First-principles data

According to r²SCAN+U, Fr2LiPuBr6 in Fm-3m has a sizes of spin moments (with spin-orbit coupling, Pu) of 4.63 μB and a net spin moment (with spin-orbit coupling) of 4.85 μB per formula unit.
According to r2SCAN, Sc<sub>5</sub>Zr<sub>3</sub> intermetallic in Cmmm has a states at the Fermi level per eV per atom of its element (Sc 3d) of 0.91 and a states at the Fermi level per eV per atom of its element (Zr 4d) of 1.26.
According to r2SCAN, Ca<sub>2</sub>Cu<sub>4</sub>Si<sub>3</sub>P in P4mm has an absorption of a small sphere in water (400 to 700 nm) of 15 μm²/μm³ and an absorption of a small sphere in water (700 to 1350 nm) of 11 μm²/μm³.
At the r²SCAN+rVV10 shifted to the HSE06 gap level, Ac(NO<sub>3</sub>)(OH)<sub>2</sub> in P2<sub>1</sub> shows a refractive index at long wavelengths of 1.74, an electronic permittivity of 3.02, a refractive index at 589 nm of 1.76, a birefringence at long wavelengths of 0.140, a birefringence at 589 nm of 0.150 and a Abbe number of 47.
According to r²SCAN shifted to the HSE06 gap, RbK(BH4)2 in R-3m has a refractive index at long wavelengths of 1.51, an electronic permittivity of 2.28, a refractive index at 589 nm of 1.53, a birefringence at long wavelengths of 0.003, a birefringence at 589 nm of 0.003 and a Abbe number of 51.
According to r2SCAN, Pt<sub>2</sub>AgSn<sub>4</sub> intermetallic in R-3m has a nearest neighbours (Pt–Sn) of 2.70 Å and a nearest neighbours (Pt–Ag) of 2.77 Å.
According to r2SCAN, potassium strontium iridium hydride (KSrIrH<sub>6</sub>) in F-43m has a field gradient Vzz (K) of 0.00 ×10²¹ V/m², a field gradient Vzz (Sr) of 0.00 ×10²¹ V/m², a field gradient Vzz (Ir) of 0.00 ×10²¹ V/m², a field gradient Vzz (H) of 1.16 ×10²¹ V/m², a field gradient's asymmetry (H) of 0.07 and a quadrupole coupling size (H) of 0.080 MHz.
At the r2SCAN level, Ti3AuC in P21/m shows a resistivity times mean free path along worst axis of 53.3 ×10⁻¹⁶ Ω m².
According to r²SCAN shifted to the HSE06 gap, ZnGe(PO4)2 in C2/m has an onset of direct absorption at 1 per μm of 6.49 eV, a calculated onset above band gap of 1.35 eV, an onset of direct absorption at 10 per μm of 7.04 eV, a direct absorption at 589 nm of 0.00 per μm and an efficiency of an ideal solar cell 0.5 μm thick by direct absorption of 0.0 %.
According to r2SCAN, barium technetium oxide (Ba<sub>6</sub>Tc<sub>3</sub>O<sub>14</sub>) in P3 has an energy above hull of 80 meV/atom, a cohesive energy of 5.50 eV/atom and a density of 5.35 g/cm³.
At the r2SCAN level, Ba<sub>3</sub>Mg<sub>2</sub>In<sub>4</sub> intermetallic in C2/m shows a resistivity times mean free path along worst axis of 51.0 ×10⁻¹⁶ Ω m².
At the HSE06 level, lanthanum lutetium zirconium oxide (La<sub>3</sub>LuZr<sub>4</sub>O<sub>14</sub>) in R-3m shows a calculated band gap of 5.1 eV.
At the r2SCAN level, barium nickel platinum antimonide (Ba<sub>2</sub>NiPt<sub>3</sub>Sb<sub>4</sub>) in P-4m2 shows a plasma frequency of 3.89 eV, a rms Fermi velocity of 4.92 ×10⁵ m/s, a resistivity times mean free path of 17.4 ×10⁻¹⁶ Ω m², a lowest plasma frequency of 2.40 eV, a highest plasma frequency of 4.46 eV and a resistivity times mean free path along best axis of 13.2 ×10⁻¹⁶ Ω m².
At the HSE06 level, silver lead neptunium oxide (Ag<sub>2</sub>Pb<sub>2</sub>NpO<sub>6</sub>) in C2/m shows a calculated band gap of 3.0 eV.
At the r2SCAN level, indium rhodium sulfide (InRh<sub>4</sub>S<sub>8</sub>) in F-43m shows a reflectance (450 nm) of 41 %, a reflectance (550 nm) of 41 %, a reflectance (633 nm) of 36 % and a reflectance (650 nm) of 36 %.
At the r2SCAN level, Y(SeO<sub>3</sub>)<sub>2</sub> in P2<sub>1</sub>/c shows a field gradient Vzz (Y) of -4.76 ×10²¹ V/m² and a field gradient's asymmetry (Y) of 0.86.
At the r2SCAN level, Ba<sub>2</sub>Fe<sub>2</sub>Si<sub>2</sub>C in C2/m shows a mean Bader charge (Ba) of 1.25 e, a mean Bader charge (Fe) of 0.00 e, a mean Bader charge (Si) of -0.65 e and a mean Bader charge (C) of -1.19 e.
At the r²SCAN+rVV10 level, C<sub>16</sub>H<sub>18</sub> in C2/c shows an energy above hull of 120 meV/atom, a cohesive energy of 4.92 eV/atom and a density of 1.29 g/cm³.
According to r²SCAN+rVV10, CuGa<sub>2</sub>(SeO<sub>3</sub>)<sub>4</sub> in P2<sub>1</sub>/c has an elastic constant (C44) of 22.6 GPa, an elastic constant (C55) of 21.5 GPa, an elastic constant (C66) of 14.8 GPa, an elastic constant (C15) of 0.4 GPa, an elastic constant (C25) of -7.3 GPa and an elastic constant (C35) of -6.1 GPa.
At the r2SCAN level, barium zinc germanide (Ba<sub>8</sub>ZnGe<sub>2</sub>) in C2/m shows an elastic constant (C11) of 25.5 GPa, an elastic constant (C12) of 11.4 GPa, an elastic constant (C13) of 9.2 GPa, an elastic constant (C22) of 28.4 GPa, an elastic constant (C23) of 10.2 GPa and an elastic constant (C33) of 24.1 GPa.
At the r2SCAN level, Hf<sub>3</sub>FeNi<sub>12</sub> intermetallic in P4/mmm shows a sizes of spin moments (with spin-orbit coupling, Fe) of 3.32 μB.
At the r2SCAN level, sodium manganese tantalum sulfide (Na<sub>4</sub>Mn<sub>3</sub>TaS<sub>8</sub>) in R-3m shows a states at Fermi level with spin-orbit coupling of 0.33 per eV per atom and a cohesive energy with spin-orbit coupling of 4.02 eV/atom.
At the r2SCAN level, WC-type molybdenum monophosphide shows a calculated band gap of 0.0 eV. As measured, it has a band gap of 0 eV (a metal, no gap).
At the r²SCAN+rVV10 level, InAlP<sub>2</sub>S<sub>8</sub> in P222 shows an electron mass (along b) of 1.6 m_e, an electron mass (along c) of 9.7 m_e and an electron mass (along a) of 40 m_e.